Computed values

| compound | symmetry | system | method | theoretical band gap [eV] | measured |
|---|---|---|---|---|---|
| Ga3 Ge2 O14 Sb1 Sr3 | P321 | ε_biax = +3% in the (0001) plane, all other strains zero | GW (G₀W₀@r2SCAN) | 5.22 | - |
| Zr2Fe2Al | Immm | +1.5% uniaxial strain along [100] | HSE | 0.00 | - |
| C3Ge2Si | Imm2 | - | HSE | 1.16 | - |
| Pt1 Rh2 Ru1 | I-4m2 | uniaxially strained by +1.5% along [001], zero transverse strain | GGA-PBEsol | 0.00 | - |
| O6 Si2 Ti1 | P-31m | - | GGA-PBEsol | 2.23 | - |
| tetraindium tritelluride | R-3m | - | HSEsol | 0.00 | In4Te3 (Pnnm): band gap 0.46 eV |
| SbInF6 | R-3 | - | evGW0@PBEsol | 5.65 | - |
| OsGaTl | I4mm | - | vdW-DF-cx | 0.00 | - |